{"formula": "orthorhombic Ru2Ir3Co", "sg": "Amm2", "case": "+2% strain applied along the [100] axis", "xc": "PBEsol", "calculated band gap [eV]": 0.0}
{"formula": "Ca4SiGe3", "sg": "Cm", "case": "on the lattice of Sr4SiGe3", "xc": "r²SCAN", "calculated band gap [eV]": 0.0}
{"formula": "Sn7S2Se2Te3", "sg": "C2/m", "case": "-3% uniaxial strain along [100]", "xc": "HSE06", "calculated band gap [eV]": 0.0}
{"formula": "monoclinic BeSnPSb", "sg": "Cc", "xc": "HSE06", "calculated band gap [eV]": 0.7}
{"formula": "hexagonal Ti2Sb", "sg": "P63/mmc", "xc": "LDA", "calculated band gap [eV]": 0.0}
{"formula": "MgS", "sg": "P63mc", "case": "started as P63mc", "xc": "HSE06", "calculated band gap [eV]": 4.5}
{"formula": "tetragonal BaMgIn3", "sg": "I-4m2", "case": "+1.5% [100] uniaxial strain, lateral dimensions fixed", "xc": "HSE06", "calculated band gap [eV]": 0.0}
{"formula": "TiNi2Pd", "sg": "P4/mmm", "xc": "HSE06", "calculated band gap [eV]": 0.0}
{"formula": "tetragonal AgAlSe2", "sg": "P-4m2", "xc": "HSEsol", "calculated band gap [eV]": 1.7, "expt.": "AgAlSe2 (I-42d): band gap 2.5 eV"}
{"formula": "monoclinic Sr2Ba2Mg2P2BiSb", "sg": "Cm", "xc": "BLYP", "calculated band gap [eV]": 0.6}
{"formula": "lonsdaleite (C)", "sg": "P63/mmc", "xc": "TPSS", "calculated band gap [eV]": 3.4, "expt.": "C (phase not stated): band gap 5.4 eV"}
{"formula": "cubic CdAg3", "sg": "Pm-3m", "xc": "LDA (VWN)", "calculated band gap [eV]": 0.0}
{"formula": "trigonal Cs2NaMnH6", "sg": "P-3m1", "case": "+1.5% (0001) biaxial strain", "xc": "HSE06", "remark": "doubtful: the k-points may have missed a band edge, or a crossing of bands", "calculated band gap [eV]": 2.6}
{"formula": "cubic SrHfO3", "sg": "Pm-3m", "case": "started as Pmmm", "xc": "HSE06@PBE", "calculated band gap [eV]": 5.6, "expt.": "band gap 6.1 eV (cubic perovskite)"}
{"formula": "LiNbO3-type MgTiO3", "sg": "R3c", "case": "+2.25% uniaxial strain along [1-100]", "xc": "HSE06", "calculated band gap [eV]": 5.1, "expt.": "unstrained MgTiO3 (R-3): band gap 3.7 eV (298 K)"}
{"formula": "trigonal ordered Mg0.5Cd0.5S", "sg": "P-3m1", "xc": "HSE06", "calculated band gap [eV]": 2.5}
{"formula": "monoclinic Sr2Ge3O8", "sg": "C2/m", "xc": "GW (G0W0 from HSE06)", "calculated band gap [eV]": 5.6}
{"formula": "monoclinic VF3", "sg": "C2/m", "xc": "rVV10", "calculated band gap [eV]": 0.2}
{"formula": "In2Al4P3Sb3", "sg": "P3m1", "xc": "HSE06", "calculated band gap [eV]": 0.3}
{"formula": "In2TeSe", "sg": "Fmmm", "xc": "vdW-DF-cx", "calculated band gap [eV]": 0.0}
{"formula": "rhombohedral Sc4AuAg2Cd", "sg": "R-3m", "xc": "HSE06", "calculated band gap [eV]": 0.0}
{"formula": "orthorhombic ordered Si1.5Ge0.5C", "sg": "Cmc21", "case": "-0.5% strain applied along the [100] axis", "xc": "SCAN+rVV10", "calculated band gap [eV]": 1.4}
{"formula": "monoclinic LuCrO4", "sg": "C2/c", "xc": "PBEsol", "remark": "doubtful: it relaxed to a cell whose proportions differ from the given one's by over 8%", "calculated band gap [eV]": 0.0}
{"formula": "triclinic C6H4ClNO2", "sg": "P1", "case": "pressurized to 2 GPa", "xc": "PBE0", "calculated band gap [eV]": 4.7}
{"formula": "orthorhombic K2S3", "sg": "Cmc21", "xc": "MVS", "calculated band gap [eV]": 1.8}
{"formula": "HI3", "sg": "P21/m", "xc": "PBEsol+D3", "calculated band gap [eV]": 0.8}
{"formula": "monoclinic K2ZrTiO6", "sg": "Cm", "xc": "OFR2", "calculated band gap [eV]": 2.3}
{"formula": "monoclinic MgCd2Zn3Te6", "sg": "Cm", "case": "-2.25% (010) biaxial strain", "xc": "evGW0@r²SCAN", "calculated band gap [eV]": 2.2}
{"formula": "trigonal BaIrSiO6", "sg": "P312", "xc": "v2-sregTM", "calculated band gap [eV]": 0.0}
{"formula": "rhombohedral Pt2CuAl4", "sg": "R-3m", "xc": "SCAN", "calculated band gap [eV]": 0.0}
{"formula": "tetragonal Hf4MoC2N3", "sg": "I4mm", "xc": "OFR2", "calculated band gap [eV]": 0.0}
{"formula": "tetragonal CdIn2O4", "sg": "P-42m", "xc": "DD-r²SCANH", "calculated band gap [eV]": 2.6}